DFT results

monoclinic V2PaNa3Te6 (C2/m) / r2SCAN+rVV10 / average volume per atom 28.0 Å^3/atom
orthorhombic Pt6Pd5Mg (Immm) / r2SCAN / average volume per atom 15.1 Å^3/atom
tetragonal MnV2B2 (P4/mbm) / r2SCAN / average volume per atom 9.2 Å^3/atom
tetragonal GaZn3Ag12 (P4/mmm) / r2SCAN / average volume per atom 16.6 Å^3/atom
Fe3Pt3Cu2 (Immm) / r2SCAN / average volume per atom 13.3 Å^3/atom
tetragonal PdRhTi2 (P4/mmm) / r2SCAN / average volume per atom 15.1 Å^3/atom
hexagonal Rb3Se2S (P-62m) / r2SCAN+rVV10 / average volume per atom 36.6 Å^3/atom
orthorhombic Cu2LiF5 (Cmcm) / r2SCAN+U / average volume per atom 11.9 Å^3/atom
trigonal Ir2RhCo2 (P-3m1) / r2SCAN / average volume per atom 12.9 Å^3/atom
RaNpO3 (Imma) / r2SCAN / average volume per atom 17.6 Å^3/atom
GeVTe3 (R-3) / r2SCAN+rVV10 / average volume per atom 28.2 Å^3/atom
tetragonal Ga3Pd12Cr (P4/mmm) / r2SCAN / average volume per atom 14.7 Å^3/atom
hexagonal In3AuSr3Ge2 (P-62m) / r2SCAN / average volume per atom 26.1 Å^3/atom
Nb2Pd9Pt (P4/mmm) / r2SCAN / average volume per atom 15.2 Å^3/atom
tetragonal W7V (P4/mmm) / r2SCAN / average volume per atom 15.6 Å^3/atom
tetragonal RhZr2Y (P4mm) / r2SCAN / average volume per atom 22.2 Å^3/atom
tetragonal GaSr3HO4 (I4/mcm) / r2SCAN / average volume per atom 14.4 Å^3/atom
rhombohedral NbTa3Ca3N8 (R-3m) / r2SCAN / average volume per atom 12.6 Å^3/atom
tetragonal Zn2TaTi (P4mm) / r2SCAN / average volume per atom 15.7 Å^3/atom
orthorhombic Ru5NbTi6 (Immm) / r2SCAN / average volume per atom 14.8 Å^3/atom
triclinic C20H16N2O8 (P-1) / r2SCAN+rVV10 / average volume per atom 9.4 Å^3/atom; vs experiment: volume = 10.12 Å³/atom (295 K, diffraction)
tetragonal Pd5ScSe (P4/mmm) / r2SCAN / average volume per atom 16.4 Å^3/atom
monoclinic V3Rb2F8 (C2/m) / r2SCAN+U / average volume per atom 17.2 Å^3/atom
orthorhombic TiLaSrO4 (Aem2) / r2SCAN+U / average volume per atom 14.0 Å^3/atom
monoclinic PtTiSi (P21/m) / r2SCAN / average volume per atom 14.8 Å^3/atom
Sr5H(PO4)3 (P63/m) / r2SCAN / average volume per atom 14.2 Å^3/atom
ScZrGe (P4/nmm) / r2SCAN / average volume per atom 20.9 Å^3/atom
tetragonal BiSnIn6 (P4/mmm) / r2SCAN / average volume per atom 27.4 Å^3/atom
triclinic V7Na5O14 (P1) / r2SCAN+U / average volume per atom 11.1 Å^3/atom
cubic barium fluoride (Fm-3m) / r2SCAN / average volume per atom 19.8 Å^3/atom; vs experiment: volume = 19.86 Å³/atom (diffraction)
orthorhombic Al2Pt2Ca3 (Pbcm) / r2SCAN / average volume per atom 22.9 Å^3/atom
rhombohedral NbPuO6 (R-3) / r2SCAN / average volume per atom 14.4 Å^3/atom